First-principles data

## CuPt-type InGaP2
PET-OMAD-S (machine-learned potential) results
volume per atom: 22.8 Å3/atom

## PbFCl (P63/mmc), +0.5% uniaxial strain along [0001]
SCAN results
volume per atom: 20.6 Å3/atom
measured: unstrained PbFCl (P4/nmm): volume = 20.32 Å³/atom (diffraction)

## MgZnO2 (Pm)
rigid-ion Morse (force field) results
volume per atom: 11.8 Å3/atom

## Ga2AsSb (P-4m2), at 1 GPa
PET-OMat-S (machine-learned potential) results
volume per atom: 26.3 Å3/atom

## CuSn4 (Ccce), +3% biaxial strain in the (010) plane
MACE-MPA-0 (machine-learned potential) results
volume per atom: 25.3 Å3/atom

## CrTiN2 (P4/mmm), -1% uniaxial strain along [001]
GGA-PBE results
volume per atom: 9.2 Å3/atom

## Sc2NF2Br (P-6m2)
GGA-PBEsol results
volume per atom: 14.5 Å3/atom

## Na2YTe2F (Cmmm)
GGA-PBEsol results
volume per atom: 27.8 Å3/atom

## CaAuAs (P63/mmc), -1% biaxial strain in the (10-10) plane
PET-OMat-S (machine-learned potential) results
volume per atom: 22.7 Å3/atom

## Sc3YN (Pm-3m)
LDA results
volume per atom: 18.6 Å3/atom

## NiSb2F12 (P-1)
LDA results
volume per atom: 11.9 Å3/atom

## Ga4PAsSb2 (Pm)
PBE+D3 results
volume per atom: 25.9 Å3/atom